First-principles data

Formula	Symmetry	Method	Formation energy [eV/atom]	experimental value
Cs3Nb2AsSe11	Cc	DFT-r2SCAN	-0.9	-
Cs1 In1 Te2	C2/c, #15	DFT-PBEsol	-0.7	-
rock-salt manganese sulfide	-	PBE0	-1.2	formation enthalpy = -214 kJ/mol (298 K, thermochemical tables)
mullite-type BiMn2O5	-	PBE0	-1.6	-
D019 lanthanum trialuminide	-	optB86b-vdW	-0.5	formation enthalpy = -176 kJ/mol (powder, direct calorimetry)
demicheleite-(I) (bismuth sulfoiodide)	-	OFR2	-0.5	formation enthalpy = -121.7 kJ/mol (powder, 298 K, EMF of concentration cells)
ammonium dihydrogen arsenate (NH6AsO4)	I-42d, #122	DFT (LDA)	-1.2	formation enthalpy = -1059.8 kJ/mol, or -0.91534 eV/atom (single crystal, 298.15 K)
rhombohedral Sb2Te3	R-3m	BEEF-vdW	-0.1	formation enthalpy = -58.9 kJ/mol (at 298 K, by electromotive force measurements)
Mo5Ge3	P63/mcm	r2SCAN+D3	0.0	-
Bi6 Cu3 I1 S10	Pnma, #62	revPBE+D3	-0.4	-
orthorhombic lead bromide	-	r2SCANh	-1.1	formation enthalpy = -278.7 kJ/mol (orthorhombic, 298 K)
lanthanum tetraboride (LaB4)	P4/mbm, #127	DFT-r2SCAN	-0.6	-
CsNbB2O6	Pmn21	rev-vdW-DF2	-2.6	-
Cr5Ge3	I4/mcm	r2SCAN+D4	-0.1	-
Co2FeGa	Fm-3m	DFT-r2SCAN	-0.3	formation enthalpy = -103.2 kJ/mol (powder, 298 K, high-temperature direct synthesis calorimetry)
bismoclite (bismuth oxychloride)	-	r2SCAN+rVV10, corrected for spin-orbit coupling	-1.3	formation enthalpy = -87.7 kcal/mol (298 K)
cubic perovskite barium iridate	-	DFT-PBEsol	-1.6	-
palladium hydride (PdH)	Fm-3m, #225	r2SCAN0	-0.1	-
body-centered cubic silver phosphate	-	revPBE+D3	-1.0	formation enthalpy = -990 kJ/mol (cubic, 298 K)
rubidium tetrachlorocuprate (Rb2CuCl4)	Cmce, #64	rVV10	-1.6	-
Ba2YbTaO6	Fm-3m	revPBE+D3	-3.0	-
tetragonal trinickel phosphide	-	vdW-DF3-opt2	-0.4	formation enthalpy = -192 kJ/mol (give or take 0.021, interpolated from the trend with composition, by direct drop calorimetry)
rock-salt cesium fluoride	-	LAK	-2.9	formation enthalpy = -554.8 kJ/mol, or -2.875 eV/atom (298 K, thermochemical table)
As1 Se2 Tl1	P21/c, #14	r2SCAN-L	-0.3	-